Simulation summary

PBEsol run on NaCl-type HoAs, (110)-plane biaxial strain: +3% (remark: not the ground state) finished: volume = 24 Å³/atom [lab value: unstrained HoAs (Fm-3m): volume = 24.00 Å³/atom (diffraction)]
r2SCAN run on MnFePtNi (P4mm) finished: magnetic moment = 2.1 μB/atom
PBEsol run on Mo2Te3S, sheet, +2.4% biaxial strain in its plane (remark: without LO-TO splitting) finished: highest zone-center phonon = 370 cm-1
PBE run on scandium lutetium oxide ScLuO3 (No. 156), (0001)-plane biaxial strain: +1.2% finished: lattice constant a = 3.526 Å, lattice constant c = 5.637 Å, density = 7.330 g/cm³, mean distance to the nearest neighbour = 2.168 Å, shortest distance from Sc to its first shell of neighbours = 2.080 Å, longest distance from Sc to its first shell of neighbours = 2.104 Å
PBEsol run on molybdenum antimonide MoSb2 (No. 58), under biaxial strain of +1.6% in the (001) plane, other dimensions fixed finished: mean distance to the nearest neighbour = 2.713 Å, shortest distance from Sb to its first shell of neighbours = 2.713 Å
PBEsol run on magnesium cadmium zinc selenide MgCdZn8Se10 (No. 156), (10-10)-plane biaxial strain: -1.5% finished: hole mass (harmonic mean over directions) = 0.427 m_e, energy relative to the unstrained cell = 3.635 meV/atom, mean in-plane stress, positive in tension = -1.606 GPa
r2SCAN run on hafnium tin oxide HfSn3O8 (No. 21) finished: formation energy = -2.3 eV/atom
WC run on Ga2InB3N6 (No. 156) (remark: doubtful: it includes the strain energy of another functional's geometry) finished: formation energy = -0.3 eV/atom